Simulation summary

Calculations on cubic zirconium tungstate (P2_13, no. 198) (r²SCAN-relaxed geometry) with an optimally tuned hybrid with spin-orbit coupling yield a calculated energy band gap of 6.2 eV. Measurements on ZrW2O8 (P213) find a band gap of 4.0 eV.

Calculations on hexagonal perovskite Ta4Ba5O15 with r2SCANh yield an average volume per atom of 14 Å³ per atom. When it is measured, the volume is 14.23 Å³/atom (diffraction).

Calculations on D03-ordered triiron aluminide with DFT-PBE yield a single-crystal elastic constant C33 of 203 GPa, a single-crystal elastic constant C44 of 141 GPa and a single-crystal elastic constant C66 of 141 GPa. Experiment gives it a C44 of 138 GPa (sound velocities).

With B3LYP, we obtain for hexagonal praseodymium sesquioxide a lattice parameter a of 3.912 Å and a cell length c of 6.208 Å. Experiment gives it a = 3.85, c = 6 Å (powder X-ray diffraction).

With vdW-DF2, we obtain for Fe2Ge3 (P-4c2) an average volume per atom of 16 Å³ per atom.

With RPBE, we obtain for PbFeO4B (Pnma, no. 62) a formation energy of -1.5 eV atom⁻¹.

Calculations on Ni13Nd3B2 (P6/mmm, no. 191) with r2SCAN+D4 yield a compressional wave velocity vp of 5.53 km/s, a S-wave velocity VS of 2.97 km/s and a ΘD of 421 K. Experimentally, it has a Debye temperature of 285.9 K (from data over 0.3-300 K).

With DFT-PBEsol, we obtain for L21 GaMnRu2 a Mn spin moment of 2.47 Bohr magnetons.

Calculations on bismuth niobate (Pnna, no. 52) with r2SCAN, corrected for spin-orbit coupling yield a calculated energy band gap of 3.2 eV. When it is measured, the band gap is 3.08 eV (powder, diffuse reflectance).

Calculations on Ti3GeC2 (P63/mmc) with r2SCAN, Reuss's bound at 300 K yield a bulk modulus of 180 GPa. Experiment gives it a bulk modulus of 186 GPa (300 K, ultrasonic pulse echo).

With rev-vdW-DF2, we obtain for Heusler TiCo2Si a magnetic moment per atom of 0.5 μB per atom. Measurements on it find a saturation moment per atom of 0.49 μB (L2_1).

With B3LYP, we obtain for 1T-hafnium ditelluride (P-3m1, no. 164) (remark: it relaxed far from the starting structure) a formation energy of -1.0 eV atom⁻¹.